[r2SCAN] Li3AlH6 (R-3): atomic volume = 8.7 Å^3/atom; vs expt.: volume = 8.94 Å³/atom (diffraction)
[r2SCAN] cubic GeV4Te4S4 (F-43m): atomic volume = 24.0 Å^3/atom
[r2SCAN] rhombohedral RhYBa3O6 (R-3c): atomic volume = 16.1 Å^3/atom
[r2SCAN] orthorhombic MgCa4Si2N6 (Fddd): atomic volume = 13.5 Å^3/atom